DFT results

Co3La7 in P6_3mc was studied in DFT (PBE), where its mean atomic volume equals 27.6 Å^3/atom. TaNbO5 in Pmm2 (+2% biaxial strain in the (001) plane) was studied in DFT (PBE), where its mean atomic volume equals 13.0 Å^3/atom. Within PBEsol+D3(BJ), HAlO2 in Pmmn is found to have a mean atomic volume of 7.8 Å^3/atom. As measured, HAlO2 (Pnma) has a volume of 7.38 Å³/atom (diffraction). skutterudite CoAs3 was studied in DFT (PBE), where its mean atomic volume equals 17.7 Å^3/atom. When CoAs3 (Im-3) is measured, the volume is 17.20 Å³/atom (diffraction). ScZnAlO4 in R3m (+2% biaxial strain in the (0001) plane) was studied in DFT (PBE), where its mean atomic volume equals 11.4 Å^3/atom. Within DFT (LDA), SnSc2CdO6 in P-6m2 (pressure: 9 GPa) is found to have a mean atomic volume of 12.0 Å^3/atom. Within DFT (PBE), SnTiSrBaO6 in Pmmm (pressure: 2.5 GPa) is found to have a mean atomic volume of 13.2 Å^3/atom. Within MACE-MPA-0 (machine-learned potential), PbCO4 in I4_1md is found to have a mean atomic volume of 17.9 Å^3/atom. BaSrPb2O6 in P4/mmm was studied in MACE-MPA-0 (machine-learned potential), where its mean atomic volume equals 16.1 Å^3/atom. Mg2Al5 in I4/mmm (-1.2% uniaxial strain along [110]) was studied in DFT (PBEsol), where its mean atomic volume equals 17.6 Å^3/atom. CdCsClI2 in Pmmm was studied in PET-MAD-S 1.6 (machine-learned potential), where its mean atomic volume equals 37.3 Å^3/atom. Co4WAl in F-43m was studied in DFT (PBEsol), where its mean atomic volume equals 11.4 Å^3/atom. TiTa5C6 in C2/m ((001) biaxial strain, ε = -2.4%) was studied in DFT (PBEsol), where its mean atomic volume equals 10.5 Å^3/atom. CoNiSi in F-43m was studied in DFT (PBEsol), where its mean atomic volume equals 12.4 Å^3/atom. Within DFT (PBE), Mo2SbS2 in P2_1/m (ε_[001] = -3%, uniaxial) is found to have a mean atomic volume of 19.0 Å^3/atom. As measured, unstrained Mo2SbS2 (P21/m) has a volume of 18.68 Å³/atom (diffraction). PdCo2Si6 in P-3m1 was studied in DFT (r2SCAN), where its mean atomic volume equals 13.5 Å^3/atom.